Calculated properties

wurtzite AlSb [#186], +0.75% (0001) biaxial strain by r²SCAN -> volume 29.9 Å³ per atom; vs measured: unstrained AlSb (F-43m): volume = 28.86 Å³/atom (diffraction)
Au2Cs3I [#123] by SevenNet-0 (machine-learned potential) -> elastic stiffness c44 2.64 GPa, VRH Poisson's ratio 0.291, longitudinal sound velocity vl (polycrystalline) 1.605 km s⁻¹, aggregate shear-wave velocity VS 0.872 km s⁻¹, Debye temperature from elastic constants 81.32 K
LiF [Fm-3m], -0.8% biaxial strain in the (110) plane by GGA-PBEsol -> strain energy 0.890 meV/atom, mean biaxial stress (tension positive) -1.394 GPa
CdCuSb4Sn2 [#82] by r²SCAN (remark: without LO-TO splitting) -> highest Γ-point phonon frequency 193 cm^-1
NiTaZn [#194] by HSE -> calculated band gap 0.00 eV
CGe2Si4Sn [#6] by optPBE-vdW -> calculated band gap 0.00 eV
AlIn3La3Mg2Y3 [#44] by r²SCAN -> volume 28.3 Å³ per atom
Mg3Pd3Zn2 [#71] by r²SCAN -> cell length a 3.539 angstrom, cell length b 4.109 angstrom, unit-cell edge length c 16.89 angstrom, ρ_calc 7.070 g/cm^3, mean nearest-neighbor separation 2.675 angstrom, mean bond length at the Mg site for 12-fold coordination 2.816 angstrom
CuIr [#141], fixed IrRh cell by GGA-PBEsol -> bulk resistivity × MFP, basal plane 8.566 10⁻¹⁶ Ω m², c-axis resistivity–mean free path product 10.85 10⁻¹⁶ Ω m²
chalcopyrite ZnSnP2 [I-42d] by PET-MAD-S 1.6 (machine-learned potential) -> formation energy -0.28 eV per atom; vs measured: formation enthalpy = -86.6 kJ/mol, or -0.224 eV/atom
MnP-type PdSi [Pnma], -1.2% biaxial strain in the (100) plane by GGA-PBEsol -> lowest zone-centre optic mode frequency (negative when imaginary) 95.98 cm^-1
K2CdSiSe4 [I-4] by r2SCAN+D3(BJ) -> formation energy -1.02 eV per atom